Simulation summary

Calculations on BaCr₃Mn₄O₁₂ (R3̄) with PBE+U yield a magnetization M of 1.20 μB/atom. Calculations on M-YTaO4 (C2/c) with PBE0 yield a computed band-gap energy of 6.46 eV. In experiments on it, the band gap is 5.0 eV (transmittance). With DFT-HSE06, we obtain for ordered Cd₀.₂₅Zn₀.₇₅O (Pm) ((001) in-plane biaxial strain of +3%, no out-of-plane cell relaxation) a computed direct band gap of 1.758 eV. As measured, Cd0.25Zn0.75O (alloy, P63mc) has a band gap of 2.46 eV (film, near-band-edge luminescence). Calculations on NaCl with GW (G0W0 from PBE) yield a computed band-gap energy of 8.04 eV. When it is measured, the band gap is 8.72 eV (from Wannier series limit, n=1 and 2 lines, optical exciton series). With GFN1-xTB (tight binding), we obtain for ZrS₃ (P2₁/m) ((001) in-plane biaxial strain of +1%) (remark: doubtful: it relaxed to a cell whose proportions differ from the given one's by over 8%; without LO-TO splitting) a maximum zone-center phonon frequency (no LO-TO splitting) of 487 1/cm. Experimentally, unstrained ZrS3 (P21/m) has a highest zone-centre phonon of 530 cm⁻¹ (Raman). With BLYP, we obtain for ZnSeO₄ (Pnma) a mean atomic volume of 13.5 Å3/atom. Calculations on InGaAlP₃ (P3m1) with DFT-PBE (remark: without LO-TO splitting) yield a maximum zone-center phonon frequency (no LO-TO splitting) of 421 1/cm. With DFT-HSE06, we obtain for ThCN (C2/m) ((100) in-plane biaxial strain of -2%) a computed band-gap energy of 2.02 eV.